DFT results

PBEsol predicts that orthorhombic In (No. 63) has a cell volume per atom of 26 Å³/atom. In the lab, In (I4/mmm) shows a volume of 26.02 Å³/atom (diffraction).
PBE predicts that TiNbSi4 (Amm2) has a cell volume per atom of 15 Å³/atom.
PET-MAD-S 1.6 (machine-learned potential) predicts that PtCuAl4 (P4/mmm) has a cell volume per atom of 17 Å³/atom.
r2SCAN gives Mg4AsBr3Cl2 (P-62m) a cell volume per atom of 26 Å³/atom.
PBEsol predicts that β-BMn has a cell volume per atom of 8 Å³/atom. Experimentally, it has a volume of 8.59 Å³/atom (300 K, diffraction).
MACE-MPA-0+D3(BJ) (machine-learned potential) gives triclinic OS<sub>7</sub>Sn<sub>4</sub> (No. 1) a cell volume per atom of 21 Å³/atom.
revPBE gives cubic C<sub>5</sub>Si<sub>3</sub> (No. 215) a cell volume per atom of 9 Å³/atom.
PET-OMat-S (machine-learned potential) gives hexagonal BCSi<sub>4</sub>Ti<sub>12</sub> (No. 189) a cell volume per atom of 14 Å³/atom.
MACE-MPA-0 (machine-learned potential) gives CsCl-type AgSc a cell volume per atom of 20 Å³/atom. Experiment gives it a volume of 19.86 Å³/atom (diffraction).
PBE gives L11 NiCu (R-3m) a cell volume per atom of 11 Å³/atom.
MACE-MPA-0 (machine-learned potential) predicts that Ga2PBi (R3m) has a cell volume per atom of 27 Å³/atom.
r2SCAN predicts that zinc-blende AsB has a cell volume per atom of 14 Å³/atom. Measurements on it find a volume of 13.63 Å³/atom (diffraction).
PET-MAD-S 1.6 (machine-learned potential) gives hexagonal ordered Sn<sub>0.5</sub>Ge<sub>0.5</sub> (No. 186) a cell volume per atom of 29 Å³/atom.
WC gives tetragonal CuPSiZr (No. 129) a cell volume per atom of 15 Å³/atom.
PET-OMat-S (machine-learned potential) predicts that trigonal CMoNZr (No. 156) has a cell volume per atom of 11 Å³/atom.
rigid-ion Morse (force field) predicts that rutile O<sub>2</sub>Sn (No. 136) has a cell volume per atom of 12 Å³/atom. In experiments on it, the volume is 11.92 Å³/atom (diffraction).
PET-OMat-S (machine-learned potential) gives ThCr2Si2-type As<sub>2</sub>BaNi<sub>2</sub> a cell volume per atom of 20 Å³/atom.
MACE-MPA-0 (machine-learned potential) gives monoclinic CaO<sub>6</sub>PbTiZr (No. 6) (remark: doubtful: it relaxed to a cell whose proportions differ from the given one's by over 8%) a cell volume per atom of 15 Å³/atom.
PBE+D3(BJ) predicts that Ca12SiGe3O4 (Pmm2) has a cell volume per atom of 21 Å³/atom.
SevenNet-l3i5 (machine-learned potential) predicts that monoclinic GeO<sub>6</sub>Ti<sub>2</sub> (No. 5) has a cell volume per atom of 18 Å³/atom.
PBEsol predicts that orthorhombic titanium niobium silicide Ti<sub>3</sub>NbSi<sub>4</sub> (No. 47) has a cell volume per atom of 15 Å³/atom.
PBEsol gives triclinic aluminum indium gallium arsenide Al<sub>3</sub>InGa<sub>2</sub>As<sub>6</sub> (No. 1) a cell volume per atom of 24 Å³/atom.
PET-MAD-S 1.6 (machine-learned potential) predicts that hexagonal tantalum molybdenum carbide TaMoC<sub>2</sub> (No. 187) has a cell volume per atom of 11 Å³/atom.
PBEsol predicts that cubic Ba-Hg compound BaHg (No. 221) has a cell volume per atom of 34 Å³/atom.